Formula  Symmetry  Method  Remark  Volume [Å³/atom]  experimental value
CrB-type ScSi  -  optB88-vdW  -  18.1  -
CaV2O6  C2/m  revTPSS  it relaxed far from the starting structure  15.5  -
monoclinic BaAl₄Se₇  Pc  GGA-PBE  -  27.5  volume = 25.32 Å³/atom (93 K, diffraction)
monoclinic SbTeI  C2/m  r2SCAN+D4  -  36.3  volume = 34.63 Å³/atom (diffraction)
eitelite Na₂Mg(CO₃)₂  -  rev-vdW-DF2  -  10.5  volume = 10.52 Å³/atom (diffraction)
orthorhombic YNiSi₃  Cmmm  r2SCAN0  -  16.0  YNiSi3 (Amm2): volume = 16.59 Å³/atom (diffraction)
orthorhombic Rb₄Ge(P₂Se₆)₂  Pca2₁  rev-vdW-DF2  -  29.7  volume = 30.18 Å³/atom (293 K, diffraction)
monoclinic Ga2S3  Cc  r2SCAN-L  -  22.0  volume = 21.34 Å³/atom (294 K, diffraction)
ErPdSb  F-43m  vdW-DF2  -  25.7  -
CsIO3  R3m  optB86b-vdW  -  19.9  volume = 20.37 Å³/atom (296 K, diffraction)
tetragonal SrMg₃SiN₄  I4₁/a  optB88-vdW  -  12.6  volume = 12.40 Å³/atom (293 K, diffraction)
L12 TiRh₃  -  revPBE+D3  -  13.6  volume = 13.96 Å³/atom (diffraction)